1. Ag2CrO4 [Pnma, #62]: vdW-DF2 volume per atom 15.3 Å³ per atom; vs measured: volume = 13.99 Å³/atom (diffraction)
2. zinc-blende SiC: DFT-PBE volume per atom 10.5 Å³ per atom; vs measured: volume = 10.35 Å³/atom (diffraction)